Simulation summary

We ran MACE-MPA-0 (machine-learned potential) on La2YLuO6 (space group P21/c) (+1% biaxial strain in the (001) plane) and found that its mean atomic volume is 15.2 Å3/atom.
When HfSiO4 (space group #12) is calculated with PET-OMat-S (machine-learned potential), the mean atomic volume is 11.4 Å3/atom. As measured, HfSiO4 (I41/amd) has a volume of 10.73 Å³/atom (diffraction).
When Ge3Si5C4 (space group #156) (at 1.5 GPa) is calculated with PBE, the mean atomic volume is 14.7 Å3/atom.
We ran PBE+U on Cs2K4Ni2O5 (space group #136) and found that its mean atomic volume is 21.5 Å3/atom.
We ran LDA on Ga4Sb3As (space group #215) and found that its mean atomic volume is 26.4 Å3/atom.
When Na3LiFe4O8 (space group #1) is calculated with PBE, the mean atomic volume is 13.2 Å3/atom.
We ran PBEsol on MgW (space group #65) and found that its mean atomic volume is 16.6 Å3/atom. When MgW (P2/c) is measured, the volume is 32.58 Å³/atom (diffraction).
We ran LDA on AgAuNi4Sn4 (space group #6) (uniaxial strain ε = +2.4% along [010]) and found that its mean atomic volume is 16.3 Å3/atom.
We ran PBE on LiNiO6Cl (space group #149) (-1% (11-20) biaxial strain) and found that its mean atomic volume is 9.8 Å3/atom.
When RuCoNiSi6 (space group I4mm) is calculated with PBE, the mean atomic volume is 13.7 Å3/atom.
We ran PBEsol on Sn3GeSi2N8 (space group #6) (-2.4% (001) biaxial strain) and found that its mean atomic volume is 12.8 Å3/atom.
We ran CHGNet 0.3.0 (machine-learned potential) on CrN (space group I4/mmm) and found that its mean atomic volume is 9.0 Å3/atom. As measured, CrN (Fm-3m) has a volume of 8.92 Å³/atom (diffraction).
When Sn4SSe5Te2 (space group P3m1) (+1% biaxial strain in the (0001) plane) is calculated with PBE+D3(BJ), the mean atomic volume is 26.6 Å3/atom.
When BaHg2CTe (space group #156) is calculated with vdW-DF-C09, the mean atomic volume is 25.6 Å3/atom.
We ran PBEsol on Sb2RuFeO6 (space group #12) and found that its mean atomic volume is 12.1 Å3/atom.
We ran PBEsol on GeSi2N4 (space group #6) (uniaxial strain ε = +1.5% along [010]) and found that its mean atomic volume is 11.2 Å3/atom.